Computed values

Calculations on orthorhombic Ca2Ir2Ge in Immm, no. 71 with r2SCAN yield a crystallographic density Dx of 8.75 g cm⁻³, a decomposition energy ΔEd (compound minus competing phases) of 73 meV atom⁻¹, an atomisation energy per atom of 5.10 eV atom⁻¹ and an electronic DOS g(EF) of 0.53 per eV per atom. With r2SCAN, we obtain for Rh2CdGe in I4/mmm a net magnetic moment μ of 0.00 Bohr magnetons per atom. Calculations on KNb(BO3)2 in R-3 with r2SCAN+rVV10 yield a shear modulus of 39 GPa and an elastic modulus of 97 GPa. Calculations on tetragonal EuFe2Os2B4 in P-4, no. 81 with PBE yield a volume per atom of 11.8 Å3/atom. Calculations on Al2SnAs2Se in R3m with HSE06 yield a theoretical minimum direct energy gap of 1.26 eV. Calculations on monoclinic Ca2Mn3O8 in C2/m, no. 12 with r2SCAN+U+rVV10 yield a formation energy per atom of -2.43 eV atom⁻¹. Calculations on β-CuB4O7 with r2SCAN yield a theoretical minimum direct energy gap of 1.62 eV. Calculations on trigonal MnPdF6 in P-31c, no. 163 with r2SCAN+U yield a net magnetic moment μ of 0.00 Bohr magnetons per atom. With PBE, we obtain for Co2NiB3 in P21/m a formation energy per atom of -0.35 eV atom⁻¹. Calculations on monoclinic Na3TlFe2O6 in C2/m, no. 12 with r2SCAN+U yield a site magnetic moment (max.) of 4.04 μ_B, a μ0M of 0.00 T and a ferromagnetic stabilization energy relative to the lowest competing magnetic order of -1 meV per magnetic atom. With r2SCAN+U+rVV10, we obtain for tetragonal PbVO3 in P4mm, no. 99 a volume per atom of 13.2 Å3/atom. Experimentally, it has a volume of 13.45 Å³/atom (90 K, diffraction). With r2SCAN+U, we obtain for rhombohedral Ca2YMo3O8 in R-3m, no. 166 a volume per atom of 14.1 Å3/atom.